At the DFT-r2SCAN level, BiSc$_2$Se (No. 166) shows a bulk modulus of 73 GPa.
According to DFT-r2SCAN, cubic NTa has a root-mean-square Fermi velocity of 11.18 10⁵ m/s, a plasma frequency along a of 10.89 eV, a plasma frequency along b of 10.89 eV and a plasma frequency along c of 10.89 eV.
According to DFT-r2SCAN, As$_7$Pd$_{12}$Pr$_2$ (No. 147) (remark: 4f moments left out) has a net magnetic moment of 0.00 μB/atom.
At the r2SCAN+rVV10 level, a (11$\bar{1}$)-oriented Cu$_2$HgSeSiTe$_3$ surface (No. 8) shows a surface energy of 0.49 J/m2.
At the r2SCAN+rVV10 level, CCe$_3$In (No. 221) shows a formation energy of -0.45 eV/atom.
At the G0W0 with spin-orbit coupling level, P$_4$Rb$_2$SiZn$_3$ (No. 72) shows a calculated band gap of 1.83 eV.
At the HSE06 with spin-orbit coupling where it matters, over all directions level, HgS$_4$SnTl$_2$ (No. 121) shows a mean electron effective mass of 0.53 m_e.
According to DFT-r2SCAN, a (103)-oriented Ge$_{10}$Y$_{11}$ surface (No. 139) has a surface energy of 1.16 J/m2.
According to DFT-r2SCAN, monoclinic UFeGe (P21/m) has a shear modulus of 59 GPa and a Young's modulus of 147 GPa.
At the DFT-r2SCAN level, Al$_2$GeN$_4$Zn (No. 121) shows an electronic permittivity by r2SCAN of 4.87.
At the DFT-r2SCAN level, FLiO$_6$SrTa$_2$ (No. 74) shows a shear modulus of 97 GPa and a Young's modulus of 239 GPa.
According to DFT-r2SCAN, a (118)-oriented Nb$_2$Pd$_9$Zr surface (No. 139) has a surface energy of 2.00 J/m2.
According to DFT-r2SCAN, Ba$_2$INi$_2$ (No. 187) has a calculated band gap of 0.00 eV.
At the DFT-r2SCAN level, InGa7As8 (F-43m) shows a shear modulus of 44 GPa and a Young's modulus of 109 GPa.
At the DFT-r2SCAN level, TaFeSi (Pnma) shows a largest atomic moment of 2.17 μB, a magnetisation of 0.00 T, a size of the spin polarisation at Fermi level of 0.00 % and a lead of parallel spins over the best other order of -80 meV per magnetic atom.
At the AMSET without the carriers' screening of phonons (r2SCAN's bands fitted to HSE06's, with spin-orbit coupling) level, CdMgTe$_4$Zn$_2$ (No. 121) shows a share of polar phonons in the pure crystal's scattering of holes at 600 K of 95 %, a ratio of the best axis's peak power factor with holes at 600 K by AMSET to the worst axis's at that doping of 1.0, a peak power factor with holes at 600 K by AMSET along the best axis of 11.6 μW/(cm K²), a conductivity with 10¹⁹ holes per cm³ at 600 K by AMSET of 28 S/cm and a mobility with 10¹⁹ holes per cm³ at 600 K by AMSET of 17 cm²/(V s).
At the AMSET without the carriers' screening of phonons (r2SCAN's bands fitted to HSE06's, with spin-orbit coupling) level, stannite Cu2CdSiTe4 (I-42m) shows a mobility of holes at 600 K by AMSET of 81 cm²/(V s), a peak power factor with holes at 600 K by AMSET of 24.3 μW/(cm K²), a Seebeck coefficient with 10¹⁹ holes per cm³ at 600 K by AMSET of 355 μV/K, a peak figure of merit with holes at 600 K for an assumed lattice of 0.85, a mobility of holes at 600 K by AMSET along the second-best axis of 75 cm²/(V s) and a rate at which polar phonons scatter holes in the pure crystal at 600 K of 42.5 per ps.
At the DFT-HSE06 level, N$_4$Zr$_3$ (No. 62) shows a calculated band gap of 2.01 eV. Measurements on it find a band gap of 1.8 eV (optical absorption).
At the r2SCAN, with independent particles level, praseodymium ruthenium iridium silicide (Pr2RuIrSi2) (P-4m2) shows a film's extinction coefficient k at 365 nm of 2.15 and a film's refractive index n at 365 nm of 2.58.
According to DFT-r2SCAN, CuIn$_2$Y (No. 139) has a plasma energy in r2SCAN of 4.77 eV, a resistivity at 300 K of a square wire 8 nm wide in r2SCAN of 30.9 μΩ cm, a phonon-limited resistivity at 77 K by Ziman's formula in r2SCAN of 3.21 μΩ cm, a Drude lifetime of the electrons at 300 K in r2SCAN of 13.5 fs, a rise of the phonon-limited resistivity with temperature at 300 K in r2SCAN of 0.347 % per K and a ratio of the highest to the lowest resistivity by direction in r2SCAN of 2.23.
According to DFT-r2SCAN, BLi$_2$Pd$_3$ (No. 212) has a width of the hyperbolic range of photon energy of 0.00 eV, a chroma C* of 1, a lightness L* of 79, a redness a* of -1, a yellowness b* of -1 and a least plasma energy over polarisations of 2.82 eV.
At the DFT-HSE06 level, spinel CdSc$_2$Se$_4$ shows a calculated band gap of 1.37 eV.
At the an optimally tuned hybrid (PBE-based, with a spin-orbit correction) level, AgGaTeSe (I212121) shows a calculated excess of the least direct gap over the band gap, by the optimally tuned hybrid of 0.00 eV.
At the Boltzmann equation in PET-OMat, on a structure that the potential relaxed and DFT didn't level, K$_3$Ni$_2$O$_4$ (No. 63) (temperature: 300) shows a mean width of the phonons, as a share of their frequency, at 300 K by the Boltzmann equation in a learned potential of 3.00 %, a share of the lattice thermal conductivity that is tunnelling between modes at 300 K by the Boltzmann equation in a learned potential of 15.00 %, a share of the heat-carrying phonons' scattering that is by four-phonon collisions at 300 K by the Boltzmann equation in a learned potential of 13.0 % and a free path beyond which half of the heat is carried at 300 K by the Boltzmann equation in a learned potential of 6.3 nm.